Sc2Fe3Si5 (P4/mnc): calculated and measured properties

Density
- experiment: 4.82 g/cm³
- calculated, r2SCAN: 4.95 g/cm³

Band gap
- experiment: 0 eV (a metal, no gap)
- calculated, r2SCAN: 0.00 eV